DFT results

Formula, Symmetry, System, Theory, Result, experimental value
trigonal SnHgAg2Te4, P3m1, -, r2SCAN+rVV10, net magnetic moment μ 0.00 μB per atom, -
cubic ScHo6Se8, Fm-3m, -, r2SCAN meta-GGA, modulus of elasticity in shear 46 GPa; Young's modulus E 115 GPa, -
cubic zinc dioxide, -, -, HSE06 hybrid DFT, computed bandgap 4.52 eV, "ZnO2 (Pa-3): band gap 4.6 eV (nanostructure, optical absorption)"
Ni3Pd, C2/m, -, r2SCAN meta-GGA, max. atomic moment 0.93 Bohr magnetons; μ_0M_s 0.66 T; magnitude of the spin polarization at the Fermi level 72 %; energy of the lowest non-ferromagnetic order relative to the ferromagnetic state 158 meV per magnetic atom, "Ni0.75Pd0.25 (alloy, Fm-3m): saturation moment per atom 0.59 μB"
monoclinic W2MnKO8, C2/c, -, r2SCAN meta-GGA, volume per atom 16.6 Å³/atom, -
GeTeSe, Cc, -, r2SCAN+rVV10, incompressibility 19 GPa, -
Na6Bi2O, R-3, (0001) surface, r2SCAN+rVV10, electron work function 2.64 eV, -
rhombohedral NbTiN2, R-3m, -, DFT (PBEsol), net magnetic moment μ 0.00 μB per atom, -
monoclinic PdMnSb4, P2/m, -, r2SCAN meta-GGA, density 7.45 g/cm3; E_compound − E_competing phases 29 meV per atom; crystal binding energy relative to isolated atoms 3.14 eV per atom; DOS(EF) 0.35 per eV per atom, -
tetragonal Mn2GeO6, P4_2/mnm, -, r2SCAN+U, net magnetic moment μ 0.00 μB per atom, -
rhombohedral BaHfB2O6, R-3, -, "a learned potential, harmonic, on a structure that the potential relaxed and DFT didn't", "frequency of the softest zone-centre optic mode with a machine-learning interatomic potential (negative when imaginary) 76 1/cm; maximum phonon frequency at Γ from a machine-learned interatomic potential (no NAC) 1273 1/cm; lowest cell-doubling zone-boundary phonon frequency (MLIP, imaginary modes shown as negative) 15 1/cm; imaginary soft-mode frequency from an ML potential (most negative value, 0 if none) 0 1/cm; maximum phonon frequency (machine-learning potential) 1447 1/cm; mean phonon frequency ⟨ω⟩ (MLIP) 503 1/cm", -
monoclinic V2AlO4, P2/m, -, r2SCAN meta-GGA, incompressibility 154 GPa, -
BaZr4Re3Bi, P4/nmm, -, DFT (PBEsol), volume per atom 22.9 Å³/atom, -
hexagonal PbCu5MgCa6P5, P-62m, -, r2SCANh, volume per atom 20.0 Å³/atom, -
BaSc2Se4, Pnma, (001) surface, r2SCAN meta-GGA, surface energy σ 0.65 J m-2, -
NiTiO3, Imm2, -, r2SCAN meta-GGA, volume per atom 10.4 Å³/atom, NiTiO3 (R-3): volume 10.11 Å³/atom (diffraction)